Simulation summary

Task: estimate the r²SCAN result for Tl₄Si₅O₁₂ (C2/c).
Answer: r2SCAN-calculated ε_inf 3.25

Task: estimate the r²SCAN result for a (2 2 1)-oriented Cu₂ZnSiSe₃S surface (Cm).
Answer: E_surf 0.47 J/m^2

Task: estimate the r²SCAN result for BaCo2Si2 (I4/mmm).
Answer: degree of current spin polarization (negative when minority-spin dominated) 0.00 %, minimum directional plasma frequency 2.70 eV, ħω_p (largest principal component) 3.58 eV, ρλ product 26.2 10⁻¹⁶ Ω m², (ρλ)_min (best transport axis) 20.4 10⁻¹⁶ Ω m² and ρ0λ along the worst transport axis 30.4 10⁻¹⁶ Ω m²

Task: estimate the r2SCANh result for Mg24Al15SbN32 (P1) (no spin).
Answer: atomic volume 10.9 A^3/atom

Task: estimate the r²SCAN result for NaRh₂Sn (P6₃/mmc) (without spin polarization).
Answer: formation energy per atom 0.00 eV/atom

Q: What does r2SCAN+rVV10 give for a (1 1̄ 0)-oriented CaAs₂P surface (P1̄)?
A: The E_surf is 0.69 J/m^2.

Q: What does an optimally tuned hybrid with spin-orbit coupling give for BiScO4 (P2/c)?
A: The theoretical VBM–CBM gap is 2.91 eV.

Q: What does vdW-DF3-opt2 give for AuS2Br (C2221)?
A: The D_calc is 5.45 g/cm^3 and the E_hull (compound itself excluded from the hull) is 14 meV per atom.

Q: What does r2SCAN+rVV10 give for a (101̄0)-oriented Ti₂CS surface (P6₃/mmc)?
A: The vacuum work function is 3.99 eV.

Task: estimate the a learned potential, harmonic, on a structure that the potential relaxed and DFT didn't result for BaMgO2 (R-3m).
Answer: wavenumber of the lowest-lying q = 0 optical phonon computed with an ML potential (negative for an unstable mode) 113 1/cm, highest zone-centre mode wavenumber from an ML force field neglecting LO/TO splitting 488 1/cm, phonon ω_min over cell-doubling q (ML potential, < 0 if imaginary) -19 1/cm, largest imaginary phonon frequency from a machine-learning potential (given as negative, 0 if none) -19 1/cm and maximum phonon frequency (machine-learning potential) 582 1/cm

Task: estimate the r²SCAN result for MnPdSb₆ (C2/m).
Answer: magnetization M 0.00 μ_B/atom

Q: What does r²SCAN give for Ca₂InAsN₄ (Pmn2₁)?
A: The energy of the self-trapped hole level above the valence band maximum is 0.64 eV and the hole self-trapping energy is 0.20 eV.

Q: What does DD-r2SCANH with spin-orbit coupling give for Ga₂GeI₈ (C2/m)?
A: The DD-r2SCANH minimum direct gap minus fundamental gap is 0.21 eV.

Task: estimate the r²SCAN result for CrZrVTe₄ (Cm).
Answer: atomic volume 26.5 A^3/atom

Task: estimate the DD-RSH-CAM result for scandium orthoborate (ScBO₃) (C2/c).
Answer: theoretical energy by which the lowest direct gap exceeds the band gap with the DD-RSH-CAM functional 0.06 eV

Q: What does a hybrid's calculation of manganese's light (HSE06 ΔSCF on r2SCAN+U's structure, scaled to measurement) give for Mg2Cd3Se5 (I-4m2)?
A: The Mn²⁺ photoluminescence (PL) energy is 2.182 eV.

Task: estimate the r2SCAN+U result for Fe₃CrV₄O₁₆ (C2).
Answer: shear modulus μ 56 GPa and modulus of elasticity in tension 149 GPa

Q: What does r²SCAN give for a (1 1 0)-oriented CdZn₄TeSe₄ surface (Imm2)?
A: The E_surf is 0.49 J/m^2.

Task: estimate the r²SCAN result for K₂Ti₃O₇ (P2₁/m).
Answer: hole self-trapping energy 0.82 eV, energy of the self-trapped hole level above the valence band maximum 2.09 eV and O-centered hole polaron level depth 2.09 eV

Task: estimate the r2SCANh result for Ca₈Zn₇BeO₁₆ (Cm).
Answer: D_calc 4.66 g/cm^3 and E_hull (compound itself excluded from the hull) 58 meV per atom

Q: What does r²SCAN give for BiSc₆S₄ (Cmcm)?
A: The magnetization M is 0.00 μ_B/atom.

Q: What does r²SCAN give for Ca₇Rh₂₀B₁₄ (Fmmm)?
A: The magnetization M is 0.00 μ_B/atom.

Task: estimate the RPBE result for a (0 1 0)-oriented Zr₃Bi₂Te surface (Cmcm).
Answer: RPBE adsorption energy of H -0.89 eV, RPBE adsorption energy of OH -2.02 eV and difference in adsorption energy (H minus OH) calculated with the RPBE functional 1.13 eV

Q: What does r²SCAN give for CrSi₁₅(CN₂)₈N₁₆ (P1) (remark: the magnetic order is undecided)?
A: The magnetization M is 0.04 μ_B/atom.